{"formula": "Ir₃Zn(100) surface", "sg": "Imm2, No. 44", "case": "t_film = 6.8 Å", "xc": "DFT-PBEsol", "average nearest-neighbor distance ⟨d_NN⟩ [Å]": 2.529, "z_max − z_min of the slab's atomic positions [Å]": 5.449, "shortest nearest-neighbor distance [Å]": 2.478}
{"formula": "Hf₂AgCu", "sg": "P4mm, No. 99", "xc": "GAM", "remark": "doubtful: it includes the strain energy of another functional's geometry", "formation energy [eV per atom]": 0.01}
{"formula": "Ga5P3As2", "sg": "Cm", "case": "(010) surface, 5.9 Å film", "xc": "r2SCAN+D3(BJ)-ATM", "CBM depth below vacuum [eV]": 4.86}
{"formula": "Hf₃RhCo₂(100) surface", "sg": "Cmmm, No. 65", "case": "t_film = 9.0 Å", "xc": "DFT (r2SCAN)", "average nearest-neighbor distance ⟨d_NN⟩ [Å]": 2.615, "z_max − z_min of the slab's atomic positions [Å]": 6.820, "shortest nearest-neighbor distance [Å]": 2.519}
{"formula": "B20 CoSi", "case": "W_Co center, 1 of 16 replaced", "xc": "MS-PBEl", "theoretical HOMO-LUMO gap [eV]": 0.000}
{"formula": "CaLaAl₂Si₂", "sg": "P3̄m1, No. 164", "case": "Hf_Ca center, 1 of 4 replaced", "xc": "DFT (r2SCAN)", "substitutional energy [eV]": 0.81}
{"formula": "MnAl₆", "sg": "Cmcm, No. 63", "xc": "DFT (r2SCAN)", "DOS within ~0.4 eV of E_F [states/eV per atom]": 0.306}
{"formula": "Mg₄La₅Ag", "sg": "P4/mmm, No. 123", "case": "In_Ag center, 1 of 4 replaced", "xc": "DFT (r2SCAN)", "lattice parameter a [Å]": 3.978, "lattice constant c [Å]": 19.55, "mean dopant–neighbour distance over the 8 closest atoms [Å]": 3.394, "change in average atomic volume [%]": 0.786}
{"formula": "CaLaS2", "case": "(110) film, about 12 Å thick ({100} on the underlying cubic axes), with Sr for the outermost Ca", "xc": "DFT (r2SCAN)", "DOS within ~0.2 eV of E_F [states/eV per atom]": 0.356}
{"formula": "RbAgH₂Br₄(010) surface", "sg": "I222, No. 23", "case": "t_film = 4.0 Å", "xc": "HISS", "CBM depth below vacuum [eV]": 2.10}
{"formula": "EuCu₂Si₂(100) surface", "sg": "I4/mmm, No. 139", "case": "t_film = 4.0 Å", "xc": "DFT-PBEsol", "net spin moment [μB/atom]": 1.40}
{"formula": "Ti₃ZnO", "sg": "Cmcm, No. 63", "case": "v_O⁰ center, simulation box of 30 atoms", "xc": "DFT (r2SCAN)", "average outward displacement of the defect's nearest neighbors [Å]": 0.010, "greatest distance moved by any host atom [Å]": 0.089}
{"formula": "post-perovskite MgGeO₃", "sg": "Cmcm, No. 63", "case": "Si_O center (4-fold site), 1 of 30 replaced", "xc": "hybrid DFT (HSE06)", "theoretical width of the largest electronic gap close to E_F [eV]": 2.113, "theoretical HOMO-LUMO gap [eV]": 2.113, "expt.": "undoped MgGeO3 (Pbca): optical gap 5.68 eV (polycrystal, 295 K, diffuse reflectance)"}
{"formula": "SrPd₄Si₄(100) surface", "sg": "I4/m, No. 87", "case": "t_film = 8.3 Å", "xc": "HISS", "remark": "doubtful: it includes the strain energy of another functional's geometry", "surface energy per unit area [J/m2]": 1.41}
{"formula": "Hf₅ZrVN₇", "sg": "R3m, No. 160", "xc": "r2SCAN+D3(BJ)-ATM", "remark": "not the ground state; doubtful", "DOS within ~0.4 eV of E_F [states/eV per atom]": 0.400}
{"formula": "GeSb₃Se₆", "sg": "P1, No. 1", "xc": "BEEF-vdW", "DOS within ~0.4 eV of E_F [states/eV per atom]": 0.416}
{"formula": "Sc2Ni9Ga", "sg": "P4/mmm", "case": "Cu substituting for Ni (site 3 of 4), 1 in 36", "xc": "PET-OMat-S (machine-learned potential)", "substitutional energy [eV]": 0.05}
{"formula": "Ta2O5", "sg": "Pmmn", "case": "In substituting for Ta, 25% In", "xc": "WC", "remark": "doubtful: the moment doesn't fit the electron count, so bands are partly filled on this k-mesh", "cell spin magnetic moment [μB]": 1.437, "largest local magnetic moment (spin contribution) [μB]": 0.461}
{"formula": "Y₅InTe₄", "sg": "I4/m, No. 87", "xc": "DFT (r2SCAN)", "mean atomic volume [Å³/atom]": 29.7}
{"formula": "CrCo₅Ga₄", "sg": "P4/mmm, No. 123", "xc": "DFT (r2SCAN)", "formation energy [eV per atom]": -0.14}
{"formula": "Sc₃CoAg₂", "sg": "Cmmm, No. 65", "case": "v_Sc⁰ center (14-fold site), simulation box of 36 atoms", "xc": "DFT (LDA)", "DOS within ~0.4 eV of E_F [states/eV per atom]": 0.776}
{"formula": "Cu2HgGeS3Se", "sg": "Cm", "case": "(010) surface, 3.9 Å film", "xc": "hybrid DFT (HSE06)", "CBM depth below vacuum [eV]": 4.19}
{"formula": "B₅PAs₃Sb", "sg": "R3m, No. 160", "case": "B_As⁰ center (site 3 of 3), 40-atom supercell, referenced to the pure elements", "xc": "PET-OMat-S (machine-learned potential)", "defect formation enthalpy ΔH_f [eV]": 2.01}
{"formula": "ScHf₂NiCu₂Al₃(010) surface", "sg": "Amm2, No. 38", "case": "t_film = 16.7 Å", "xc": "hybrid DFT (HSE06)", "remark": "doubtful: it includes the strain energy of another functional's geometry", "surface energy per unit area [J/m2]": 2.20}